Computed values

## ordered Hf₀.₅Zr₀.₅O₂ (#65)
DFT (PBEsol) results
volume: 13 Å³/atom

## WSiGe (#153), uniaxial [0001] strain of +1.5%
DFT (PBEsol) results
volume: 14 Å³/atom

## Cu₂AgMoTi (#107)
MACE-MPA-0 (machine-learned potential) results
volume: 15 Å³/atom

## germanium(II) sulfide (#160), -2% equibiaxial strain in (0001)
rev-vdW-DF2 results
volume: 20 Å³/atom
observed: unstrained GeS (Pnma): volume = 20.48 Å³/atom (diffraction)

## Al₂GaSb₃ (#156)
DFT-LDA results
volume: 28 Å³/atom

## SnCdFe₃ (#160), +1.5% equibiaxial strain in (0001)
DFT (PBE) results
volume: 16 Å³/atom

## praseodymium cuprate (#139)
MACE-MPA-0 (machine-learned potential) results
volume: 14 Å³/atom
observed: volume = 13.69 Å³/atom (diffraction)

## ordered In₀.₇₅Sc₀.₂₅N (#6)
DFT-LDA results
volume: 15 Å³/atom

## Pd₂CaP₂ (#139)
DFT (PBEsol) results
volume: 16 Å³/atom

## ordered SnSe₀.₄Te₀.₆ (#166), uniaxial [0001] strain of +2.4%
r2SCAN meta-GGA results
volume: 30 Å³/atom

## NbTaV2Si4 (Pmm2)
DFT (PBEsol) results
volume: 14 Å³/atom

## Bi2RuScO6 (R3)
DFT (PBEsol) results
volume: 13 Å³/atom

## Ga2NAs (R3m)
DFT (PBE) results
volume: 17 Å³/atom

## W₂As₃ (#12)
rSCAN results
volume: 17 Å³/atom

## Ni₂Co₃Si₁₀ (#12), uniaxial [001] strain of -2%
r2SCAN meta-GGA results
volume: 12 Å³/atom

## carborundum (#51)
DFT (PBE) results
volume: 11 Å³/atom
observed: SiC (R3m): volume = 10.33 Å³/atom (diffraction)